Task: estimate the r2SCAN meta-GGA result for a (100)-oriented surface of YAgS2 in P2/m (thickness t = 6.5 Å).
Answer: surface energy per unit area 0.41 J/m2

Task: estimate the mBEEF result for LaSnSe in I4/mmm.
Answer: density of electronic states g(E) within roughly 0.2 eV on either side of the Fermi level 0.443 states/eV per atom

Task: estimate the DFT (PBEsol) result for Gd(Ti) in β-Ti3Au (1 in every 24 substituted).
Answer: density of electronic states g(E) within roughly 0.4 eV on either side of the Fermi level 1.139 states/eV per atom, degree of spin polarisation around E_F -0.91 %, total spin moment m_s of the cell 7.218 Bohr magnetons and max. atomic spin moment m_s 6.844 Bohr magnetons

Task: estimate the r2SCAN+rVV10 result for a free-standing 2D crystal of MnS2 in P-3m1 (thickness of 3 layers).
Answer: computed electronic band gap 0.42 eV
Measurements on bulk MnS2 (Pa-3) find a band gap of 2.0 eV (approximate value quoted from Zhou et al.).

Q: What does r2SCAN+D3(BJ) give for neutral Au(As) in AuAsTe in Pca2_1 (24-atom supercell, referenced to the pure elements)?
A: The E_form is 1.27 eV.

Q: What does r2SCAN meta-GGA give for a (110)-oriented surface of MgHf3N in Cmcm (thickness t = 9.4 Å)?
A: The average nearest-neighbour interatomic distance is 2.323 Å, the film thickness (nucleus to nucleus) is 8.341 Å and the smallest interatomic separation is 2.007 Å.

Task: estimate the HSE06 hybrid DFT result for a slab model of the (010) surface of La3In2 (thickness ≈ 7 Å, Pb substituted for the outermost In).
Answer: work function φ 4.03 eV

Task: estimate the PBEsol+DMFT result for Fe3Co8Pd2 in C2/m.
Answer: largest long-lived d-shell local moment in the paramagnetic state 2.367 Bohr magnetons and maximum instantaneous local moment of a d shell 2.663 Bohr magnetons

Q: What does MACE-MPA-0+D3(BJ) (machine-learned potential) give for Ba5Bi2O2 in C2/m?
A: The VRH shear modulus G is 13.04 GPa, the E_VRH is 33.08 GPa, the ν_VRH is 0.269, the longitudinal sound velocity v_l (polycrystalline) is 2.608 km/s, the aggregate shear-wave velocity V_S is 1.467 km/s and the Debye temperature derived from elastic moduli is 149.1 K.

Task: estimate the BEEF-vdW result for Hg2Zn3S4Se in Cm (remark: doubtful: it includes the strain energy of another functional's geometry).
Answer: formation enthalpy -0.50 eV per atom

Q: What does r2SCAN meta-GGA give for HfZrSn in P-62m?
A: The volume is 22.6 A^3/atom.

Task: estimate the r2SCAN+rVV10 result for LaRuSbO6 in P312.
Answer: max. atomic spin moment m_s 1.302 Bohr magnetons

Task: estimate the rev-vdW-DF2 result for Nb(Hf) (5-fold site) in Hf3S4Te2 in C2/m (1 in every 9 substituted).
Answer: substitution energy E_sub 2.25 eV

Task: estimate the DFT (PBEsol) result for In4SeS in C2/m.
Answer: density of electronic states g(E) within roughly 0.4 eV on either side of the Fermi level 0.293 states/eV per atom

Q: What does HSE06 hybrid DFT give for Bi(Si) in MgSiO3 post-perovskite (8.33% Bi substitution)?
A: The computed widest gap in the density of states around E_F is 2.784 eV, the computed E_LUMO − E_HOMO is 1.159 eV, the total spin moment m_s of the cell is 1 Bohr magnetons and the max. atomic spin moment m_s is 0.243 Bohr magnetons.
Experiment gives undoped MgSiO3 (enstatite, Pbca) a band gap of 8.8 eV (300 K, normal-incidence specular reflectance).

Task: estimate the r2SCAN meta-GGA result for La(Sr) in BaSr4Ca4 in I4/mmm (1 in every 12 substituted).
Answer: lattice parameter along the a axis 12.42 Å, lattice constant c 5.888 Å, average distance from the dopant site to its 12 nearest neighbors 4.100 Å and per-atom volume change ΔV/V_0 -1.454 %

Task: estimate the r2SCAN meta-GGA result for the (010) surface of Y6CSe3S2 in C2/m (11.6 Å film).
Answer: density of electronic states g(E) within roughly 0.2 eV on either side of the Fermi level 0.580 states/eV per atom

Task: estimate the BEEF-vdW result for neutral V(Y) (site 1 of 3) in Y4S3O4 in Amm2 (33-site supercell) (remark: doubtful: the moment doesn't fit the electron count, so bands are partly filled on this k-mesh).
Answer: total spin moment m_s of the cell 1.517 Bohr magnetons and max. atomic spin moment m_s 0.322 Bohr magnetons

Task: estimate the r2SCAN+rVV10 result for Ni(Pt) in MgTiIrPt in I-4m2 (1 in every 8 substituted) (remark: doubtful: the average over energy may be far from the value at the Fermi level itself, and can even change the other way).
Answer: density of electronic states g(E) within roughly 0.4 eV on either side of the Fermi level 0.344 states/eV per atom

Q: What does HISS give for Ga2AlN2As in P3m1?
A: The density of electronic states g(E) within roughly 0.4 eV on either side of the Fermi level is 0.051 states/eV per atom.

Q: What does r2SCAN+D3(BJ)-ATM give for CaSiN2 in I-42d?
A: The formation enthalpy is -1.49 eV per atom.

Q: What does r2SCAN-L give for As(Mo) in Cr3Si-type Mo3Al (1 in every 24 substituted)?
A: The density of electronic states g(E) within roughly 0.4 eV on either side of the Fermi level is 0.531 states/eV per atom.

Task: estimate the MACE-MPA-0 (machine-learned potential) result for Pt(Ni) in ZrNiSi in P4/nmm (1 in every 8 substituted).
Answer: substitution energy E_sub -0.34 eV

Q: What does PBEsol+DMFT give for VZn7 in Fm-3m?
A: The largest long-lived d-shell local moment in the paramagnetic state is 1.430 Bohr magnetons and the maximum instantaneous local moment of a d shell is 2.463 Bohr magnetons.

Task: estimate the HSE06 hybrid DFT result for neutral V(K) in KNa2Au3As2 in R-3m (32-atom supercell, referenced to the pure elements) (remark: doubtful: it includes the strain energy of another functional's geometry).
Answer: E_form 2.03 eV

Q: What does DFT (PBEsol) give for a (101)-oriented surface of Mg2Pt in I4/mcm (thickness t = 14.7 Å) (remark: doubtful)?
A: The density of electronic states g(E) within roughly 0.2 eV on either side of the Fermi level is 0.374 states/eV per atom.

Q: What does rVV10 give for As(Se) (site 2 of 5) in Nb2Mo2S3Se5 in P3m1 (1 in every 15 substituted)?
A: The density of electronic states g(E) within roughly 0.4 eV on either side of the Fermi level is 0.590 states/eV per atom.

Task: estimate the r2SCAN meta-GGA result for a neutral Rh vacancy in MgRhCo2C in P4/mmm (30-atom cell).
Answer: density of electronic states g(E) within roughly 0.4 eV on either side of the Fermi level 0.544 states/eV per atom, degree of spin polarisation around E_F -24.65 %, total spin moment m_s of the cell 12.69 Bohr magnetons and max. atomic spin moment m_s 1.418 Bohr magnetons

Task: estimate the HSEsol result for a (010)-oriented surface of AgCuNiSn in Ama2 (thickness t = 4.5 Å).
Answer: computed electronic band gap 0.00 eV

Q: What does rMS-RPBEl give for a (11-20)-oriented surface of InAlBP3 in P3m1 (thickness t = 9.3 Å)?
A: The computed lowest direct bandgap is 0.963 eV.

Task: estimate the SCAN+rVV10 result for BaYPd2Ga2 in P-3m1.
Answer: density of electronic states g(E) within roughly 0.2 eV on either side of the Fermi level 0.711 states/eV per atom

Task: estimate the r2SCAN meta-GGA result for neutral V(Al) in Cu2GaAlTe4 in I-42m (32-site supercell).
Answer: avg. 1NN radial relaxation around the defect (+ outward, − inward) -0.159 Å and max. displacement of host atoms 0.160 Å